Computed values

Calculations on a Zn substitutional on Si (Zn_{Si}) in AlLaSi [I4_1md] (substituted fraction x = 1/10) with DFT (PBEsol) yield a substitution energy E_sub of 0.88 eV.

With rSCAN, we obtain for an alpha-quartz O2Si(0001) slab [P3_221] (7.3 Å slab) (remark: doubtful: it includes the strain energy of another functional's geometry) a specific surface energy of 2.57 J m-2. As measured, O2Si (quartz, P3121) has a mean surface energy of 0.78 J/m² (powder).

Calculations on a sheet of BiSbTe3 with DFT (PBE) yield an EA of 4.42 eV.

Calculations on the (11-20) surface of MoRu [P-6m2] (5.5 Å film) with DFT (LDA) (remark: doubtful: it includes the strain energy of another functional's geometry) yield a specific surface energy of 3.16 J m-2.

With PBE+D3(BJ), we obtain for Fe substituting for Ga (site 3 of 4) in Ga4Se3S [P3m1] (under -2.4% of biaxial strain in the (0001) plane, 1 in 16) a lattice parameter along the a axis of 3.639 Å, a unit-cell parameter c of 15.86 Å, a ⟨d⟩ from the doped site to its 4 NNs of 2.400 Å and a volume change per atom of -1.019 %.

Calculations on InNb3 [Pm-3n] with DFT (PBEsol) yield a lattice parameter along the a axis of 5.259 Å, a theoretical density of 8.986 g/cc, an average nearest-neighbor distance of 2.707 Å and an average bond length from In to its 12 closest atoms of 2.940 Å. In the lab, it shows a = 5.303 Å (A15).

Calculations on a NaCl-type MgSe(001) slab (8.2 Å slab) with DFT (r2SCAN) yield a theoretical electronic band gap of 2.49 eV. In the lab, bulk MgSe (zincblende, F-43m) shows a band gap of 4.0 eV.

Calculations on an atomically thin sheet of HfSe6TaZr [P312] (2-layer slab) with DFT (LDA) yield a density of states N(E) averaged over approximately EF ± 0.2 eV of 0.389 states/eV per atom.

With DFT (PBEsol), we obtain for an AlMgO4Sc(11-20) slab [R3m] (4.9 Å slab) an ionization potential (IP) of 5.48 eV.

Calculations on Ag2CuLiLu4S8 [Cm] with DFT (PBE) (remark: doubtful: it includes the strain energy of another functional's geometry) yield an energy relative to the composition-weighted average of Lu2AgCuS4 and Lu2AgLiS4 in their Pm forms of 3.174 meV/atom.

With DFT (PBE), we obtain for rosiaite (O6PbSb2) a lattice parameter along the a axis of 5.382 Å, a unit-cell parameter c of 5.471 Å, a theoretical density of 6.614 g/cc, an average nearest-neighbor distance of 2.089 Å and a smallest interatomic separation of 2.025 Å. Experimentally, it has a = 5.301, c = 5.379 Å (diffraction).

Calculations on a neutral Ga-site vacancy (V_{Ga}) in zinc-blende GaSb (in the antimony-rich limit, using a cell of 32 atoms) with DFT (PBEsol) (remark: doubtful) yield an energy of formation of 1.10 eV.

Calculations on a neutral O vacancy (next to 2 Si and 1 Sn) in SnSi3O8 [Cmmm] (24-atom cell) with hybrid DFT (HSE06) yield a theoretical largest Eg near the Fermi energy of 4.052 eV and a theoretical occupied-unoccupied gap of 4.052 eV.

Calculations on NbSe8TaW2 [Pmm2] with DFT (LDA) yield a density of states N(E) averaged over approximately EF ± 0.4 eV of 0.359 states/eV per atom.

Calculations on a Ge2Si3Sn(100) slab [Imm2] (8.1 Å slab, dangling bonds saturated with H) with DFT (PBE) yield an ionization potential (IP) of 4.50 eV.

Calculations on a neutral Al-on-Ge antisite (Al_{Ge}) in AlGeLa [I4_1md] (30-atom supercell, referenced to the pure elements) with DFT (PBEsol) (remark: doubtful: it includes the strain energy of another functional's geometry) yield an energy of formation of 0.71 eV.

Calculations on a Mo5W2(001) slab [C2/m] (10.5 Å slab) with EAM (force field) yield a specific surface energy of 2.57 J m-2.

With SevenNet-l3i5 (machine-learned potential), we obtain for a Cu substitutional on Zn (Cu_{Zn}) in Al3GaO8Zn2 [R-3m] (substituted fraction x = 1/4) a substitution energy E_sub of 2.60 eV.

With rev-vdW-DF2, we obtain for an AgCs2F6Y(110) slab [Fm-3m] (10.0 Å slab) an EA of 3.55 eV.

With MACE-MPA-0 (machine-learned potential), we obtain for N5Nb2Ta [Cmc2_1] an average volume per atom of 13.1 Å3/atom.

Calculations on CoHfNi3Si4Zr [P2] with DFT (PBEsol) yield an average volume per atom of 13.3 Å3/atom.

Calculations on an As2Fe2Sr(101) slab [I4/mmm] (7.4 Å slab) with DFT (PBEsol) yield a workfunction of 3.48 eV.

Calculations on an atomically thin sheet of Sb2SeTe2 [R3m] (2-layer slab) with PBE+D3 (remark: doubtful) yield an EA of 4.90 eV.

With DFT (LDA), we obtain for an atomically thin sheet of GaIn3SSe3 [Pm] (1-layer slab) a me* of 0.17 m₀.

With DFT (PBE), we obtain for an AlAsGaSb(11-20) slab [P3m1] (6.3 Å slab) an average nearest-neighbor distance of 2.541 Å, a slab thickness between the outermost nuclei of 4.933 Å and a smallest interatomic separation of 2.433 Å.

With DFT (r2SCAN), we obtain for CHfZr [Pmn2_1] a density of states N(E) averaged over approximately EF ± 0.4 eV of 0.572 states/eV per atom.

With revTPSS, we obtain for Li2NaPb [Fm-3m] a theoretical electronic band gap of 0.00 eV.

With SevenNet-0 (machine-learned potential), we obtain for PtCuAl3 [P3m1] an average volume per atom of 15.7 Å3/atom.

With rev-vdW-DF2, we obtain for orthorhombic PSi a formation energy per atom of -0.14 eV atom⁻¹. Measurements on PSi (Cmc21) find a formation enthalpy of -62 kJ/mol (298 K, relative to white phosphorus).

With DFT (LDA), we obtain for an In substitutional on Mg (In_{Mg}) (next to 1 S and 3 Se) in Cd4Mg2S5Se [P3m1] (substituted fraction x = 1/6) (remark: doubtful: the moment doesn't fit the electron count, so bands are partly filled on this k-mesh) a net spin magnetization integrated over the cell of 0.777 μB and a largest on-site spin moment of 0.204 μB.

Calculations on a GeO4Zr(001) slab [I4_1/a] (5.3 Å slab) with DFT (r2SCAN) yield an ionization potential (IP) of 7.71 eV.

With DFT (r2SCAN), we obtain for MgO4SiZn [Imma] a me* of 0.36 m₀.